Simulation summary

Formula	Space group	System	observed	Theory	Remark	Result
CaSrSn2O6	Fm-3m	-	-	MACE-MPA-0 (machine-learned potential)	-	G_Hill 84.65 GPa; polycrystalline Young's modulus (Hill) 212.7 GPa; elastic stiffness constant C11 282.5 GPa; elastic stiffness constant C12 77.24 GPa; elastic stiffness constant C44 74.41 GPa; VRH Poisson's ratio 0.257
WTiCN	R3m	-	-	PET-OMAD-S (machine-learned potential)	-	G_Hill 167.6 GPa; polycrystalline Young's modulus (Hill) 422.1 GPa; elastic stiffness constant C11 495.1 GPa; elastic stiffness constant C12 171.8 GPa; elastic stiffness constant C13 202.5 GPa; elastic stiffness constant C33 481.2 GPa
ordered Si0.5Ge0.5	I-4m2	-	-	GFN1-xTB (tight binding)	-	G_Hill 40.13 GPa; polycrystalline Young's modulus (Hill) 102.9 GPa; elastic stiffness constant C11 138.3 GPa; elastic stiffness constant C12 40.12 GPa; elastic stiffness constant C13 58.93 GPa
LiCdBi	F-43m	-	-	PET-OMat-S (machine-learned potential)	-	G_Hill 20.01 GPa; polycrystalline Young's modulus (Hill) 51.02 GPa; elastic stiffness constant C11 58.89 GPa; elastic stiffness constant C12 27.27 GPa; elastic stiffness constant C44 23.42 GPa; VRH Poisson's ratio 0.275
InGaS3	P63/mmc	-	-	MACE-MPA-0 (machine-learned potential)	-	G_Hill 27.68 GPa; polycrystalline Young's modulus (Hill) 74.34 GPa; elastic stiffness constant C11 112.0 GPa; elastic stiffness constant C12 77.89 GPa; elastic stiffness constant C13 45.94 GPa; elastic stiffness constant C33 146.7 GPa
Hg2SSe	P-4m2	on the lattice of Cd2SSe	-	GGA-PBEsol	doubtful: the k-mesh, or the interpolation on it, may be too coarse	G_Hill 13.17 GPa; polycrystalline Young's modulus (Hill) 37.41 GPa; elastic stiffness constant C33 86.93 GPa; elastic stiffness constant C44 21.54 GPa; vt (polycrystal) 1.271 km/s; θD from elastic constants 144.8 K
AgNiY2Mg	Cmmm	-	-	PET-OMat-S (machine-learned potential)	-	G_Hill 21.22 GPa; polycrystalline Young's modulus (Hill) 56.98 GPa; VRH Poisson's ratio 0.343; polycrystalline longitudinal sound velocity 4.035 km/s; vt (polycrystal) 1.974 km/s; θD from elastic constants 233.9 K
RuPt3SiGe3	Pm	-	-	PET-OMat-S (machine-learned potential)	-	G_Hill 59.79 GPa; polycrystalline Young's modulus (Hill) 159.4 GPa
Ni3Pt3FeMn	Pmm2	-	-	PET-OMat-S (machine-learned potential)	-	G_Hill 92.60 GPa; polycrystalline Young's modulus (Hill) 227.3 GPa
ordered HgSe0.75Te0.25	P3m1	-	-	SevenNet-0 (machine-learned potential)	-	G_Hill 7.44 GPa; polycrystalline Young's modulus (Hill) 20.98 GPa; elastic stiffness constant C11 47.78 GPa; elastic stiffness constant C12 36.32 GPa; elastic stiffness constant C13 31.46 GPa; elastic stiffness constant C33 58.33 GPa
TaTiCSi	R3m	-	-	MACE-MPA-0 (machine-learned potential)	-	G_Hill 60.47 GPa; polycrystalline Young's modulus (Hill) 161.7 GPa; elastic stiffness constant C11 291.0 GPa; elastic stiffness constant C12 137.0 GPa; elastic stiffness constant C13 121.0 GPa; elastic stiffness constant C33 190.9 GPa
InScN2	P4/mmm	-	-	MACE-MPA-0 (machine-learned potential)	-	G_Hill 115.4 GPa; polycrystalline Young's modulus (Hill) 285.4 GPa; elastic stiffness constant C11 362.9 GPa; elastic stiffness constant C12 75.89 GPa; elastic stiffness constant C13 110.8 GPa; elastic stiffness constant C33 307.0 GPa
Ga5InP2As4	R3	-	-	MACE-MPA-0 (machine-learned potential)	-	G_Hill 32.09 GPa; polycrystalline Young's modulus (Hill) 82.80 GPa; elastic stiffness constant C11 111.2 GPa; elastic stiffness constant C12 50.26 GPa; elastic stiffness constant C13 32.85 GPa; elastic stiffness constant C33 137.4 GPa
cubic Y2O3	-	-	shear modulus 67 GPa, Young's modulus 180 GPa (ceramic, 298 K), C11 233 GPa (cubic, single crystal, 298 K), C12 101 GPa (cubic, single crystal, 298 K), C44 74.6 GPa (cubic)	GGA-PBE	-	G_Hill 62.66 GPa; polycrystalline Young's modulus (Hill) 163.3 GPa; elastic stiffness constant C11 208.9 GPa; elastic stiffness constant C12 102.5 GPa; elastic stiffness constant C44 69.89 GPa
AlCu2ScO4	P-3m1	-	-	DFT-LDA	-	G_Hill 60.59 GPa; polycrystalline Young's modulus (Hill) 162.9 GPa; elastic stiffness constant C11 250.7 GPa; elastic stiffness constant C12 87.49 GPa; elastic stiffness constant C13 117.3 GPa; elastic stiffness constant C33 516.0 GPa
Zn3SSeTe	P3m1	-	-	Stillinger-Weber (force field)	-	G_Hill 36.53 GPa; polycrystalline Young's modulus (Hill) 96.69 GPa; elastic stiffness constant C11 162.9 GPa; elastic stiffness constant C12 77.23 GPa; elastic stiffness constant C13 56.72 GPa; elastic stiffness constant C33 126.4 GPa
Al4NiPt	I422	-	-	EAM (force field)	-	G_Hill 7.73 GPa; polycrystalline Young's modulus (Hill) 22.21 GPa; elastic stiffness constant C11 61.00 GPa; elastic stiffness constant C12 59.17 GPa; elastic stiffness constant C13 44.25 GPa; elastic stiffness constant C33 125.1 GPa
MoNiSiGe	Pmm2	-	-	PET-OMat-S (machine-learned potential)	-	G_Hill 51.46 GPa; polycrystalline Young's modulus (Hill) 140.0 GPa; VRH Poisson's ratio 0.360; polycrystalline longitudinal sound velocity 5.486 km/s; vt (polycrystal) 2.564 km/s; θD from elastic constants 360.5 K
Fe2Co3Ni3	R-3m	-	-	EAM (force field)	-	G_Hill 36.92 GPa; polycrystalline Young's modulus (Hill) 102.5 GPa; elastic stiffness constant C11 267.6 GPa; elastic stiffness constant C12 112.9 GPa; elastic stiffness constant C13 75.38 GPa; elastic stiffness constant C33 308.0 GPa
Cu3Ag2	R-3m	-	-	SevenNet-l3i5 (machine-learned potential)	-	G_Hill 30.68 GPa; polycrystalline Young's modulus (Hill) 84.50 GPa; elastic stiffness constant C11 173.1 GPa; elastic stiffness constant C12 100.4 GPa; elastic stiffness constant C13 78.74 GPa; elastic stiffness constant C33 172.0 GPa
cubic Mg2Si	-	-	shear modulus 47.6 GPa (single crystal, isotropic average of measured single-crystal elastic constants), Young's modulus 117.7 GPa, C11 121 GPa, C12 22 GPa, C44 46.4 GPa (300 K), Poisson's ratio 0.18	GGA-PBEsol	-	G_Hill 46.05 GPa; polycrystalline Young's modulus (Hill) 108.7 GPa; elastic stiffness constant C11 119.4 GPa; elastic stiffness constant C12 25.41 GPa; elastic stiffness constant C44 45.43 GPa; VRH Poisson's ratio 0.181
Zr2FePd3	R-3m	-	-	EAM (force field)	-	G_Hill 59.87 GPa; polycrystalline Young's modulus (Hill) 163.4 GPa; elastic stiffness constant C11 304.9 GPa; elastic stiffness constant C12 169.6 GPa; elastic stiffness constant C13 151.7 GPa; elastic stiffness constant C33 267.5 GPa
BiNi2InSb2	R3m	-	-	PET-OMat-S (machine-learned potential)	-	G_Hill 19.40 GPa; polycrystalline Young's modulus (Hill) 53.33 GPa; elastic stiffness constant C11 110.8 GPa; elastic stiffness constant C12 52.97 GPa; elastic stiffness constant C13 64.09 GPa; elastic stiffness constant C33 70.57 GPa
ordered Mg0.25Hg0.375Zn0.375S	P3m1	-	-	PET-OMAD-S (machine-learned potential)	-	G_Hill 19.12 GPa; polycrystalline Young's modulus (Hill) 52.01 GPa; elastic stiffness constant C11 84.83 GPa; elastic stiffness constant C12 48.81 GPa; elastic stiffness constant C13 45.88 GPa; elastic stiffness constant C33 109.8 GPa